First-principles data

| formula | space group | case | functional | remark | result | experimental value |
|---|---|---|---|---|---|---|
| tetragonal Sr2HfPbO6 | P4/mmm | - | DFT (PBE) | - | lowest optical phonon at the zone centre (negative if imaginary) -87.24 cm⁻¹ | - |
| tetragonal CaFeCoSb2 | I-4m2 | - | DFT (PBE) | not the ground state | volume 20.7 Å³ per atom | - |
| monoclinic HfSi3O8 | C2/m | same cell size and shape as GeSi3O8 | HSE06@PBE | - | computed band gap 5.73 eV | - |
| monoclinic ordered InTe0.5Se0.5 | Cm | - | PBE+D3(BJ) | doubtful: the gap is so narrow that the bands may be inverted | mean electron mass 0.06 electron masses | - |
| rocksalt table salt | - | [111] axis strained uniaxially by -1.5% | PBE+D3 | without LO-TO splitting | top optical phonon 154 cm⁻¹ | NaCl (Fm-3m): highest zone-centre phonon = 164 cm⁻¹ (film, far-infrared transmission) |
| tetragonal Co2CuAl2 | I4/mmm | - | DFT (PBEsol) | - | spin polarisation near the Fermi level -54.20 %; largest spin moment on one atom 1.189 μB; Drude plasma energy (mean over directions) 4.787 eV; Drude plasma energy (in the basal plane) 4.757 eV; Drude plasma energy (along c) 4.847 eV; resistivity times mean free path, ρλ (mean over directions) 10.80 10⁻¹⁶ Ω m² | - |
| trigonal ZrVS4 | P-3m1 | +1% biaxial strain parallel to (0001) | DFT (r2SCAN) | - | largest spin moment on one atom 1.194 μB | - |
| monoclinic silver(I) carbonate | P21/m | - | HSEsol | - | computed smallest direct gap 2.588 eV | - |
| orthorhombic VNb2TaSe8 | Cmmm | - | hybrid DFT (HSE06) | - | largest spin moment on one atom 2.110 μB | - |
| triclinic Hf2ZrSnO8 | P1 | uniaxial [001] strain of +2.4%, laterally clamped | DFT (PBEsol) | - | mean distance to the nearest neighbour 2.048 Å; shortest distance from Zr to its first shell of neighbours 2.051 Å; longest distance from Zr to its first shell of neighbours 2.359 Å | - |
| InAlN2 | R-3m | - | DFT-LDA | - | shear modulus (Hill average) 139.7 GPa; Young's modulus (Hill average) 346.5 GPa; elastic constant C11 422.4 GPa; elastic constant C12 140.7 GPa; elastic constant C13 96.73 GPa | - |
| monoclinic ordered Sn0.25Ge0.75S | Pm | - | DFT-LDA | - | computed band gap 0.88 eV | Sn0.25Ge0.75S (Pnma): band gap = 1.4 eV (nanostructure, diffuse reflectance) |
| SiSn | I-4m2 | - | DFT (PBE) | - | density of states within about 0.2 eV of the Fermi level 0.415 states/eV per atom; mean Fermi velocity 12.18 10⁵ m/s | - |
| NiFI | - | nanosheet | DFT (PBEsol) | - | net moment 0.58 μB per atom | - |
| zincblende germanium carbide | F-43m | - | GFN1-xTB (tight binding) | - | volume 12.4 Å³ per atom | - |
| platinum(IV) sulfide | - | nanosheet, ε_biax = +4% in plane | hybrid DFT (HSE06) | - | computed band gap 2.30 eV | - |